Computed values

When Cd₂Mg₂SSeTe₂ (No. 25) (biaxially strained by +1% in the (001) plane) is calculated with DFT-PBE, the calculated electronic band gap is 1.15 eV. We ran HSEsol on rutile TiO2 (P42/mnm) (+2.4% uniaxial strain along [001], other dimensions held) and found that its calculated electronic band gap is 3.20 eV. In experiments on unstrained TiO2 (rutile, P42/mnm), the band gap is 3.05 eV. We ran DFT-PBE on CsF₆KNi (No. 216) and found that its calculated electronic band gap is 1.75 eV. When Zn2GeSiN4 (P21) is calculated with DFT-PBEsol, the calculated electronic band gap is 2.84 eV. When Ti2SeS (Pmm2) is calculated with DFT (LDA), the calculated electronic band gap is 0.00 eV. We ran DFT-PBEsol on CuAu-ordered GaInP₂ (uniaxial strain ∥ [110]: +1.5%) and found that its calculated electronic band gap is 0.83 eV. When unstrained GaInP2 (phase not stated) is measured, the band gap is 1.8 eV. We ran GW (G₀W₀@PBE) on GaAl3As4 (Amm2) (+1.2% biaxial strain in the (100) plane) and found that its calculated electronic band gap is 1.76 eV. In experiments on unstrained Ga0.25Al0.75As (alloy, F-43m), the band gap is 2.0 eV (300 K, indirect, Schottky barrier photoresponse). When AlInSb₂ (No. 156) is calculated with DFT-PBEsol, the calculated electronic band gap is 0.40 eV. When BGaP₂ (No. 115) is calculated with GW (G₀W₀@PBE), the calculated electronic band gap is 1.13 eV. When Br₂P₂PtZr (No. 6) (in the unit cell of ZrPtP₂Cl₂) is calculated with PBE+D3(BJ) (remark: doubtful: the gap is so narrow that the bands may be crossed or inverted), the calculated electronic band gap is 0.03 eV. We ran DFT-HSE06 on O₂Sn (No. 20) and found that its calculated electronic band gap is 3.91 eV. In experiments on O2Sn (tetragonal), the band gap is 3.6 eV (bulk value). When O₅Ta₂ (No. 65) is calculated with HSE06@PBE, the calculated electronic band gap is 3.97 eV. In the lab, O5Ta2 (phase not stated) shows a band gap of 4.0 eV.